* trigonal La2O2Se [P-3m1, #164]: r2SCAN+D4 volume per atom 21 Å^3/atom; vs experimental value: volume = 20.44 Å³/atom (diffraction)
* orthorhombic Co7Ir3 [Amm2, #38]: DFT (r2SCAN) volume per atom 12 Å^3/atom
* trigonal Mg2Al2Se4S [P-3m1, #164]: r2SCAN+rVV10 volume per atom 22 Å^3/atom
* hexagonal TaMnGe [P-62m, #189]: DFT (r2SCAN) volume per atom 15 Å^3/atom
* cubic MgFe7Co24 [Pm-3m, #221]: DFT (r2SCAN) volume per atom 11 Å^3/atom
* In2ZrSe3 [P21/m]: r2SCAN+rVV10 volume per atom 27 Å^3/atom
* Sc2Ni3Ga5 [Cmc21]: DFT (r2SCAN) volume per atom 15 Å^3/atom
* orthorhombic K3PdHg2 [Pnma, #62]: DFT (r2SCAN) volume per atom 36 Å^3/atom
* monoclinic AlTaO4 [C2/m, #12]: hybrid DFT (HSE06) volume per atom 12 Å^3/atom; vs experimental value: volume = 11.73 Å³/atom (diffraction)
* triclinic NiAl7W12O48 [P1, #1]: DFT (r2SCAN) volume per atom 15 Å^3/atom
* tetragonal SrRhPtSn2 [P4/nmm, #129]: DFT (r2SCAN) volume per atom 23 Å^3/atom
* ZnTi4N3 [P63/mmc]: DFT-PBEsol volume per atom 11 Å^3/atom